Simulation summary

## BaNiS$_2$O$_8$ (R$\bar{3}$, #148)
PBE0 results
computed band gap: 6.73 eV

## NbW$_3$Mo (Fmm2, #42), +1% uniaxial deformation along [010]
DFT (r2SCAN) results
remark: doubtful
strain energy: 1.430 meV atom⁻¹

## Co2Cu4Al (C2/m)
PET-OMat-S (machine-learned potential) results
mean atomic volume: 11.8 Å3/atom

## Cd$_2$HgMg$_2$S$_4$Se (C2, #5), C2 ordered phase, 56% dissimilar pairs
DFT (r2SCAN) results
density: 5.598 g/cm³
mean distance to the closest neighbouring atom: 2.623 angstrom
a-axis lattice constant: 6.642 angstrom
b: 19.40 angstrom
c-axis length: 6.615 angstrom
conventional unit cell angle β: 108.5 °

## Mn2CoIn (F-43m), +1.2% biaxial strain in the (001) plane
rSCAN results
remark: doubtful
net magnetization: 0.46 μB/atom
experimental value: unstrained Mn2CoIn (F-43m): saturation moment per atom 0.475 μB (polycrystal, 5 K, SQUID)

## Pd$_6$In (R$\bar{3}$, #148)
HSEsol results
computed band gap: 0.00 eV

## UNCl (P4/nmm, #129)
DFT-PBEsol results
remark: doubtful
density of states within about 0.2 eV of the Fermi energy: 1.786 states/eV per atom
spin polarization near the Fermi level: 98.74 %

## Pb4Hf3O10 (I4/mmm)
LAK results
computed lowest direct bandgap: 2.784 eV

## RbKLu$_2$P$_2$O (I4mm, #107), in the unit cell of RbKSc$_2$P$_2$O
DFT-PBEsol results
computed band gap: 0.00 eV

## RbCdSbCl$_6$ (P312, #149)
DFT-PBEsol results
remark: doubtful
effective mass of electrons: 1.07 m₀

## tungsten bronze K$_2$LaNb$_5$O$_{15}$
hybrid DFT (HSE06) results
computed band gap: 3.34 eV

## Co9Se8 (Fm-3m)
OFR2 results
density of states within about 0.4 eV of the Fermi energy: 0.544 states/eV per atom

## HfTaWN$_3$ (P3m1, #156)
MS2 results
formation energy: -0.83 eV per atom

## BeCdZn$_2$TeSe$_3$ (Pm, #6)
SevenNet-0 (machine-learned potential) results
formation energy: -0.59 eV per atom

## SrCa2Te3 (P-3m1)
DFT (r2SCAN) results
strong-absorption onset (α = 10 μm⁻¹): 3.065 eV
power reflection coefficient at 589 nm: 20.65 %
refractive index at 589 nm: 2.666
extinction coefficient k at 589 nm: 0.000
refractive index at 193 nm: 1.871
extinction coefficient k at 193 nm: 1.891

## Ta$_4$Mo$_3$ (C2/m, #12), (001) biaxial strain, ε = +1%
MACE-MPA-0 (machine-learned potential) results
mean atomic volume: 17.2 Å3/atom

## MnNiF$_6$ (R$\bar{3}$, #148)
DFT (r2SCAN) results
min. optical phonon freq. at Γ (imag. as negative): 142.7 cm-1

## Hf$_2$VS$_2$Se$_4$ (P3m1, #156)
PET-OMat-S (machine-learned potential) results
remark: doubtful: it includes the strain energy of another functional's geometry
formation energy: -1.12 eV per atom

## Ru3Ni (P63/mmc), at 8 GPa
DFT-PBEsol results
remark: doubtful
density of states within about 0.2 eV of the Fermi energy: 1.203 states/eV per atom

## Rb$_2$ZnF$_2$I$_2$ (I4/mmm, #139)
hybrid DFT (HSE06) results
computed lowest direct bandgap: 3.897 eV

## Ta$_7$Mo (P4/mmm, #123), (001) biaxial strain, ε = +2%
EAM (force field) results
mean atomic volume: 17.9 Å3/atom

## BaAl$_2$Ga$_2$O$_7$ (P6$_3$/m, #176), at 6 gigapascals
r2SCAN+rVV10+SOC results
mean atomic volume: 11.7 Å3/atom

## FePdS$_2$ (P$\bar{6}$m2, #187), -1% uniaxial deformation along [0001]
hybrid DFT (HSE06) results
computed band gap: 0.00 eV

## α-SrAl$_2$O$_4$, -1.5% biaxial (100) strain at constant perpendicular cell length
DFT (r2SCAN) results
effective mass of electrons: 0.43 m₀

## Ti$_2$MnIr$_2$PdAl$_2$ (P$\bar{4}$m2, #115), +2.4% biaxial (001) strain at constant perpendicular cell length
DFT (r2SCAN) results
mean distance to the closest neighbouring atom: 2.641 angstrom
min. Al–1NN distance: 2.649 angstrom
longest Al bond length in the first coordination shell: 3.200 angstrom

## TiTaFeCo (F-43m), -3% biaxial strain in the (001) plane
DFT (r2SCAN) results
remark: doubtful
mean atomic volume: 13.4 Å3/atom

## TiAg$_6$Al$_5$ (Cmmm, #65), +1.5% biaxial (001) strain at constant perpendicular cell length
DFT (r2SCAN) results
mean distance to the closest neighbouring atom: 2.809 angstrom
min. Al–1NN distance: 2.759 angstrom
longest Al bond length in the first coordination shell: 3.004 angstrom

## Hf$_{11}$Ru (Immm, #71), (010) biaxial strain, ε = -3.6%
rMS-RPBEl results
density of states within about 0.4 eV of the Fermi energy: 1.070 states/eV per atom

## TaPtSi (Pnma, #62)
TASK results
computed band gap: 0.00 eV

## Ti$_3$MoRu$_3$Co (P4mm, #99)
DFT-PBEsol results
min. optical phonon freq. at Γ (imag. as negative): 81.68 cm-1

## EuMg5 (P6/mmm)
hybrid DFT (HSE06) results
density of states within about 0.2 eV of the Fermi energy: 0.522 states/eV per atom
spin polarization near the Fermi level: -4.50 %
largest local spin magnetic moment μ$_{spin}$: 7.058 Bohr magnetons

## Mg$_3$SnSe$_2$Te$_2$ (R3m, #160), (11$\bar{2}$0) biaxial strain, ε = +1.2%
DFT (r2SCAN) results
c-axis length: 41.32 angstrom
density: 4.940 g/cm³
mean distance to the closest neighbouring atom: 2.873 angstrom
min. Te–1NN distance: 2.918 angstrom
longest Te bond length in the first coordination shell: 3.129 angstrom
ε$_⊥$ (normal to the (11$\bar{2}$0) plane): -0.871 %